Heusler Ni2NbGa (Fm-3m): theory against experiment

Lattice constant a. Calculations give 5.933 Å with DFT-r2SCAN, 5.91 Å with DFT-PBEsol, 5.844 Å with HSE06+D3, 5.926 Å with PBE0, 6.015 Å with BEEF-vdW, 5.877 Å with HSEsol, 5.924 Å with vdW-DF-cx, 5.989 Å with DFT-PBE, 5.927 Å with DFT-HSE06, 5.856 Å with DFT (LDA), 5.918 Å with r2SCANh, 5.904 Å with r2SCAN+D3, 5.921 Å with PBE+D3 and 6.078 Å with BLYP. Experiment gives 5.956 Å (experimental value quoted from Waki et al.) and 5.958 Å (Cu2MnAl type).

Band gap. Calculations give 0.00 eV with PBEsol+DMFT, 0.00 eV with DFT-r2SCAN, 0.00 eV with DFT-PBE, 0.00 eV with TPSS, 0.00 eV with HSE12s, 0.00 eV with DFT-HSE06, 0.00 eV with vdW-DF-cx, 0.00 eV with DFT-PBEsol, 0.00 eV with MS1, 0.00 eV with DFT (LDA), 0.00 eV with HSEsol, 0.00 eV with r2SCAN+rVV10, 0.00 eV with WC and 0.00 eV with MS-B86bl. In the lab it is 0 eV (a metal, no gap).

Debye temperature. Calculations give 335 K with DFT-r2SCAN. Experiment gives 240 K (Heusler).